Computed values

formula; space group; system; measured; functional; result
orthorhombic GeS; Pnma; sheet, 1 layer; GeS (Pnma): electron affinity = 4.11 eV (photoemission ionisation energy minus band gap); rev-vdW-DF2; electron affinity 3.57 eV
Bi3W6Hf6Sb; R3; -; -; PET-OMAD-S (machine-learned potential); energy of formation 0.23 eV/atom